Simulation summary

Formula, Space group, System, Functional, Remark, ω_max(Γ) [1/cm], measured
Sc₂Te₂Se, "Cc, #9", +3% [010]/[001] shear strain, r2SCAN, without LO-TO splitting, 276, -
cubic titanium disulfide, "Fd3̄m, #227", "biaxial ε_∥ = -0.75%, (110) plane", r2SCAN, without LO-TO splitting, 386, -
calcium tungstate, "I4₁/a, #88", under uniaxial strain of -1.5% in the [001] direction, HSE06, without LO-TO splitting, 949, "unstrained CaWO4 (scheelite, I41/a): highest zone-centre phonon 912 cm⁻¹ (quoted from earlier observation)"
Hf₄Pd, "I4/mmm, #139", with the lattice vectors of Ti₄Pd, PET-MAD-S 1.6 (machine-learned potential), without LO-TO splitting, 213, -
LiTiRhSn, "F4̄3m, #216", -, LDA, without LO-TO splitting, 418, -
BaCu₂HfS₄, "I222, #23", "uniaxially strained by +2.4% along [100], zero transverse strain", r2SCAN, without LO-TO splitting, 355, -
TiAg₂Zn, "I4/mmm, #139", -, PBEsol, without LO-TO splitting, 216, -
ordered K₀.₅Rb₀.₅TlO, "Cm, #8", "biaxial ε_∥ = -1.6%, (010) plane", r2SCAN+D3(BJ), without LO-TO splitting, 382, -
MgZn₂Al₂O₆, "R3m, #160", -, PBEsol, without LO-TO splitting, 717, -
Hf2TiS5Se, Cm, +4.5% uniaxial strain along [100], PET-OMAD-S+D3(BJ) (machine-learned potential), without LO-TO splitting, 339, -
LaAuOS, "Cmme, #67", -, r2SCAN, without LO-TO splitting, 448, -
CoCuAl₄, "R3̄m, #166", -, HSE06, without LO-TO splitting, 331, -
NbRu₅, "P6̄2m, #189", -, HSE06, without LO-TO splitting, 234, -
KMgRhCl₆, "P312, #149", -, r2SCAN, without LO-TO splitting, 334, -
Al₃PAs₂, "I4̄m2, #119", -, GFN1-xTB (tight binding), without LO-TO splitting, 401, -
ordered SrS₀.₂₅Se₀.₇₅, "R3̄m, #166", -, PET-MAD-S 1.6 (machine-learned potential), without LO-TO splitting, 251, -
CuSi, "Immm, #71", -, AM05, without LO-TO splitting, 440, -
SbS, "P3̄m1, #164", +1.5% [112̄0]/[0001] shear strain, rVV10, without LO-TO splitting, 256, -
ilmenite-type magnesium metagermanate, -, -, MACE-MPA-0+D3(BJ) (machine-learned potential), without LO-TO splitting, 680, "highest zone-centre phonon 722 cm⁻¹ (powder, Raman and infrared spectroscopy)"
scandium niobate, "Cmc2₁, #36", "+2.4% biaxial strain parallel to (001), zero out-of-plane strain", HSE06, without LO-TO splitting, 962, -
NaRhBr₆, "R3̄, #148", -, PBEsol, without LO-TO splitting, 239, -
Ga2AlInP4, Amm2, -, MACE-MPA-0 (machine-learned potential), without LO-TO splitting, 386, -
SiGeCl4, Pmn21, -, LDA, without LO-TO splitting, 608, -
GaB4P4Sb, I-4, -, PET-OMAD-S (machine-learned potential), without LO-TO splitting, 730, -
HfTi2S4Se2, P-3m1, -, r2SCAN+D3(BJ), without LO-TO splitting, 358, -
lead(II) oxide, "P4₂/mnm, #136", -, PBEsol, without LO-TO splitting, 258, -
ZnAl2SiO6, R3, -, PBEsol, without LO-TO splitting, 741, -
HfW, "Fd3̄m, #227", -, HSE06, without LO-TO splitting, 166, -
ordered In₀.₇₅Al₀.₂₅As₀.₅Sb₀.₅, "Pmm2, #25", under uniaxial strain of +2% in the [010] direction, PBEsol, without LO-TO splitting, 312, -
ordered Sr₀.₂₅Ca₀.₇₅S, "P4/mmm, #123", "uniaxially strained by +1.5% along [110], zero transverse strain", HSE06, without LO-TO splitting, 291, -
FeB-type HfSi, Pnma, at 2.5 GPa, PET-OMAD-S (machine-learned potential), without LO-TO splitting, 409, -
ZrMo₂S₈, "P3̄m1, #164", -, rVV10, without LO-TO splitting, 512, -